With PBEsol, we obtain for YSc4N5 in I4/mmm a lattice constant a of 3.232 Å, a lattice constant c of 22.74 Å, a density of 4.737 g/cm³, a mean distance to the nearest neighbour of 2.213 Å, a shortest distance from N to its first shell of neighbours of 2.194 Å and a longest distance from N to its first shell of neighbours of 2.384 Å.
Calculations on SnZrHf2S8 in R3m with SevenNet-l3i5 (machine-learned potential) yield a shear modulus (Hill average) of 23.56 GPa, a Young's modulus (Hill average) of 62.88 GPa, an elastic constant C11 of 124.4 GPa, an elastic constant C12 of 54.98 GPa, an elastic constant C13 of 53.63 GPa and an elastic constant C33 of 56.86 GPa.
With PBE, we obtain for Cr3Y2Ge5 in C2/c an energy of formation of -0.3 eV/atom.
With PBE, we obtain for cubic perovskite RuBaO3 in Pm-3m (at 2 GPa) (remark: doubtful) a net moment of 0.3 μB/atom. As measured, RuBaO3 (3C cubic perovskite, Pm-3m) at ambient pressure has a saturation moment per atom of 0.16 μB.